crystal; symmetry; system; theory; lowest optical phonon at Γ (negative if imaginary) by a learned potential [cm⁻¹]; highest phonon at Γ without the LO shift by a learned potential [cm⁻¹]; lowest phonon among the waves that double the cell (negative if imaginary) by a learned potential [cm⁻¹]; most imaginary phonon (negative, or 0 if there is none) by a learned potential [cm⁻¹]; top of the phonon spectrum by a learned potential [cm⁻¹]; mean phonon frequency by a learned potential [cm⁻¹]; lab value
RuYLiH6; F-43m, #216; element: Li; a learned potential, harmonic, on a structure that the potential relaxed and DFT didn't; 189; 1932; 94; 0; 1944; 812; -
B4C; Cm, #8; -; a learned potential, harmonic, on a structure that the potential relaxed and DFT didn't; 402; 1610; 257; 0; 1637; 758; B4C (alloy, R-3m): highest zone-centre phonon 1590 cm⁻¹ (infrared spectroscopy)